First-principles data

- Rb3CuI2 (space group Immm), +0.5% biaxial strain parallel to (001): MACE-MPA-0 (machine-learned potential) lowest optical phonon at the zone centre (negative if imaginary) 29.90 cm⁻¹
- Li4MgN2 (space group R-3m): LDA formation energy -0.70 eV per atom
- Bi3S3O2 (space group I4/mmm), uniaxially strained by -1.5% along [100]: r2SCAN+D3(BJ) volume 20.4 Å³ per atom [expt.: unstrained Bi3S3O2 (I4/mmm): volume 20.31 Å³/atom (diffraction)]
- CdMgSSe (space group P-4m2): HISS+SOC volume 25.4 Å³ per atom
- Hf2ZrS4Te2 (space group P3m1), at a pressure of 2 GPa: rVV10 density of states within about 0.2 eV of the Fermi level 0.273 states/eV per atom
- Li2Cu2SeTe (space group P-6m2): WC (remark: doubtful: it relaxed to a cell whose proportions differ from the given one's by over 8%) volume 17.8 Å³ per atom
- Nb2V3Al (space group R-3m): WC density of states within about 0.2 eV of the Fermi level 1.060 states/eV per atom
- inverse Heusler Mn2RuSn, -1% biaxial strain parallel to (111): HISS volume 15.8 Å³ per atom
- n = 2 Ruddlesden–Popper Sr3Ti2O7, +1.6% biaxial strain parallel to (001): r2SCAN volume 13.2 Å³ per atom [expt.: unstrained Sr3Ti2O7 (I4/mmm): volume 12.92 Å³/atom (diffraction)]
- KLaO2 (space group P63/mmc): r2SCAN volume 18.7 Å³ per atom [expt.: KLaO2 (R-3m): volume 18.49 Å³/atom (diffraction)]
- Fe2Co (space group P-3m1), -1.5% biaxial strain parallel to (0001): r2SCAN strain normal to the (0001) plane 0.880 %
- Mn2N (space group P63/mmc), +3.6% biaxial strain parallel to (0001): LDA density of states within about 0.2 eV of the Fermi level 0.768 states/eV per atom
- RbAgZnS2 (space group C2/c): r2SCAN+D4+SOC mean electron effective mass 0.22 electron masses
- NaGaGeO4 (space group I-4): r2SCAN (remark: without LO-TO splitting) highest zone-center phonon frequency 847 cm⁻¹
- Co2NiGe2 (space group R3m), +1.6% uniaxial strain along [11-20]: MS-PBEl density of states within about 0.2 eV of the Fermi level 0.523 states/eV per atom
- AuAsCO (space group P21/m): r2SCAN+D3(BJ) bulk modulus 13 GPa
- RuGa2 (space group Fddd), at 3 GPa: mBEEF volume 13.6 Å³ per atom
- Sc2ZnCdSn2 (space group Amm2): vdW-DF-C09 (remark: doubtful: it includes the strain energy of another functional's geometry) energy of mixing from ScZnSn and ScCdSn in the P63/mmc structure 16.07 meV/atom
- MgGaAlSeS2Te (space group P1), +1.6% biaxial strain in the (001) plane, other dimensions held: HSE12 calculated smallest direct gap 3.242 eV, energy relative to the unstrained cell 3.392 meV/atom, mean in-plane stress, positive in tension 1.287 GPa
- Na2CN2 (space group C2/m): GAM volume 13.6 Å³ per atom
- FeTaO4 (space group I-4m2), -2.4% biaxial strain parallel to (001): PBEsol+U net magnetic moment 0.00 μB per atom
- NaPbIrH6 (space group P3m1): PBEsol elastic constant C44 0.48 GPa
- TlLiCu2Br4 (space group I222): HSEsol volume 27.1 Å³ per atom
- LiO (space group P42/mnm), +1.6% uniaxial strain along [100]: HSE06 lattice constant c 3.396 Å, density 1.964 g/cm³, mean distance to the nearest neighbour 1.694 Å, shortest distance from Li to its first shell of neighbours 1.907 Å, longest distance from Li to its first shell of neighbours 1.922 Å, mean transverse strain -0.736 % [expt.: unstrained LiO (hexagonal, P63/mmc): density 2.31 g/cm³ (298 K)]
- InGaAl2N4 (space group R3m), -2.4% biaxial strain parallel to (0001): PBE0 calculated band gap 2.78 eV
- ZrAgAl (space group P-6m2), uniaxially strained by +1.5% along [0001]: MACE-MPA-0 (machine-learned potential) (remark: without LO-TO splitting) highest zone-center phonon frequency 293 cm⁻¹
- Au2AlBSe4 (space group I-4): PBEsol (remark: doubtful: the gap is so narrow that the bands may be inverted) mean electron effective mass 0.05 electron masses
- TaVTi4Ga2 (space group I4/mmm): LDA net magnetic moment 0.14 μB per atom
- Nb2PtS4Se2 (space group P3m1): r2SCAN+D3(BJ) density of states within about 0.2 eV of the Fermi level 0.485 states/eV per atom
- GaAl3N4 (space group P3m1), +2.4% uniaxial strain along [0001]: PET-MAD-S 1.6 (machine-learned potential) mean lattice thermal conductivity at 300 K 131.7 W/(m K), lattice thermal conductivity across the c axis at 300 K 160.5 W/(m K), lattice thermal conductivity along the c axis at 300 K 73.96 W/(m K), mean lattice thermal conductivity at 300 K with a single isotope of each element 136.0 W/(m K)
- Ga8PAs6Sb (space group R3m), fixed Al8PAs6Sb cell: PBEsol0 calculated band gap 0.98 eV
- HfZrN2O (space group I4mm), at a pressure of 12 GPa: HSE06+BSE refractive index at 589 nm with excitons 2.484